Simulation summary

compound & space group & case & theory & computed VBM–CBM gap [eV] & lab value \\
\hline
strontium zinc gallium nitride SrZnGaN & No. 129 & - & HISS+SOC & 0.00 & - \\
HfVCS & No. 187 & using the HfNbCS cell parameters & DFT (r2SCAN) & 0.00 & - \\
cadmium zinc tungsten oxide CdZn$_{3}$W$_{4}$O$_{16}$ & No. 3 & +2% (100) biaxial strain, out-of-plane dimension fixed & PBEsol+U & 3.00 & - \\
lithium niobium oxide LiNbO$_{2}$ & No. 194 & -3% [11$\bar{2}$0] uniaxial strain & DFT-PBEsol & 1.49 & - \\
niobium tantalum silicide NbTa$_{3}$Si$_{2}$ & No. 42 & - & DFT-PBEsol & 0.00 & - \\
SrP4 & P21/c & - & SCAN0 & 1.69 & - \\
In$_{4}$AlAs$_{3}$Sb$_{2}$ & No. 160 & (0001) biaxial strain, ε = +0.75% & TM & 0.00 & - \\
scandium aluminum nitride ScAlN$_{2}$ & No. 115 & (001) biaxial strain, ε = -2% & hybrid DFT (HSE06) & 3.38 & - \\
potassium sodium gold oxide K$_{2}$NaAuO & No. 123 & - & DFT (LDA) & 0.65 & - \\
TaAsO5 & P4/nmm & -1.2% uniaxial strain along [110] & DSH & 6.91 & - \\
H$_{2}$Sb$_{2}$ZrO$_{6}$ & No. 164 & - & r²SCANh & 4.65 & - \\
indium gallium zinc oxide InGaZnO$_{4}$ & No. 160 & +2% [0001] uniaxial strain, lateral dimensions fixed & v2-sregTM & 1.23 & unstrained InGaZnO4 (R-3m): band gap = 3.27 eV (powder, optical gap) \\